{"compound": "3R-ZnIn₂S₄", "method": "HSE06", "calculated bandgap [eV]": 1.10, "experiment": "band gap 2.99 eV (single crystal, 91 K, optical absorption)"}
{"compound": "MgTa2O6", "space_group": "P-31m", "method": "HSE06", "calculated bandgap [eV]": 5.16, "experiment": "MgTa2O6 (P42/mnm): band gap 4.28 eV (absorption edge in optical transmission)"}